{"compound": "Al4In2BaSe8", "space_group": "P422", "method": "r2SCAN+rVV10", "magnetic moment per atom [μB per atom]": 0.00}
{"compound": "SnCdF6", "space_group": "P4_2/n", "method": "r2SCAN+rVV10", "heat of formation [eV atom⁻¹]": -2.66}
{"compound": "AgAl2F7", "space_group": "P-1", "method": "r2SCAN", "shear elastic modulus [GPa]": 41, "elastic modulus [GPa]": 103}
{"compound": "BeIrSr2", "space_group": "R3m", "method": "r2SCAN+rVV10", "heat of formation [eV atom⁻¹]": -0.28}
{"compound": "4H-AlN", "method": "HSE06", "calculated energy band gap [eV]": 5.31, "lab value": "AlN (4H, P63mc): band gap = 5.9 eV (film, 298 K, approximate value, epitaxial layer on 4H-SiC, reflectance spectra)"}
{"compound": "ZnBeGe2As4", "space_group": "I-42m", "method": "HSE06", "calculated minimum direct energy gap [eV]": 0.77}
{"compound": "Ti2MnO4", "space_group": "Pnnm", "system": "neutral vacancy on the oxygen sublattice", "method": "r2SCAN", "change in total cell magnetization due to one vacancy [μB]": 2}
{"compound": "KCuPtS3", "space_group": "Cmcm", "method": "HSE06", "magnetic moment per atom [μB per atom]": 0.00}
{"compound": "double perovskite RhZnLa2O6", "method": "r2SCAN", "remark": "the magnetic order is undecided", "magnetic moment per atom [μB per atom]": 0.10}
{"compound": "CaHf3N4", "space_group": "Pmmm", "method": "r2SCAN+rVV10", "heat of formation [eV atom⁻¹]": -1.93}
{"compound": "La2O2Te", "space_group": "I4/mmm", "method": "r2SCAN", "atomic volume [A^3/atom]": 22.5, "lab value": "volume = 22.13 Å³/atom (diffraction)"}
{"compound": "CuIn2AsF14", "space_group": "P-1", "method": "HSE06+D3", "calculated minimum direct energy gap [eV]": 2.90, "calculated band gap with SOC [eV]": 2.90, "mass per unit volume [g/cm3]": 4.08, "decomposition energy (negative if stable) [meV atom⁻¹]": 22}
{"compound": "Ru4PrBaSi2As2", "space_group": "P4/mmm", "method": "r2SCAN", "shear elastic modulus [GPa]": 59, "elastic modulus [GPa]": 148}
{"compound": "La2Ta2O7Br2", "space_group": "C2/m", "method": "r2SCAN", "magnetic moment per atom [μB per atom]": 0.00}
{"compound": "MgBaSbF", "space_group": "P4/nmm", "method": "the study of doping limits (r2SCAN+rVV10, against HSE06's band edges)", "p-type doping limit relative to the valence band maximum [eV]": 0.01, "n-type Fermi-level limit below E_C [eV]": -0.23}
{"compound": "ScSrSbS", "space_group": "P4/nmm", "method": "r2SCAN", "magnetic moment per atom [μB per atom]": 0.00}
{"compound": "Bi3Pb2Ti3Cs", "space_group": "P-3m1", "method": "r2SCAN+rVV10", "remark": "the magnetic order is undecided", "magnetic moment per atom [μB per atom]": 0.27}
{"compound": "InI", "space_group": "Fm-3m", "method": "r2SCAN, harmonic", "softest optical mode frequency at the Γ point (r2SCAN, negative for an unstable mode) [1/cm]": 47, "highest q = 0 phonon frequency from the analytic part of the r2SCAN dynamical matrix [1/cm]": 47, "lowest phonon frequency at cell-doubling wave vectors from r2SCAN (negative values denote imaginary modes) [1/cm]": -8, "r²SCAN minimum phonon frequency (negative if imaginary, otherwise set to 0) [1/cm]": -8, "phonon cutoff frequency from r2SCAN [1/cm]": 97}
{"compound": "Ca2Sb2O7", "space_group": "Fd-3m", "method": "HSE06", "calculated minimum direct energy gap [eV]": 1.53, "mass per unit volume [g/cm3]": 5.25, "decomposition energy (negative if stable) [meV atom⁻¹]": 32}
{"compound": "Ta2BN", "space_group": "Cmcm", "system": "dilute limit of Cu doping", "method": "r2SCAN", "solution energy of Cu relative to its pure element [eV]": 1.48, "heat of solution of copper at its solubility limit [eV]": 1.48, "Cu-induced volume change per dopant atom [Å3]": -0.2, "enthalpy of solution at saturation relative to that from the pure element [eV]": 0.00}
{"compound": "Pr2Si2O7(001) slab", "space_group": "P-1", "system": "against: SiC", "method": "HSE06, as a correction to r2SCAN", "remark": "4f levels left out", "HSE06 ionisation potential (IP) [eV]": 7.74, "electron affinity χ calculated with HSE06 [eV]": 1.38}
{"compound": "M'-TaGdO4", "method": "r2SCAN", "atomic volume [A^3/atom]": 12.6, "lab value": "volume = 12.61 Å³/atom (diffraction)"}
{"compound": "WSi2N4", "space_group": "R3m", "method": "HSE06", "calculated minimum direct energy gap [eV]": 3.19, "calculated band gap with SOC [eV]": 2.74}
{"compound": "Cu2Al2Te3Se", "space_group": "C2", "method": "HSE06", "calculated minimum direct energy gap [eV]": 2.06, "mass per unit volume [g/cm3]": 5.10, "decomposition energy (negative if stable) [meV atom⁻¹]": 13}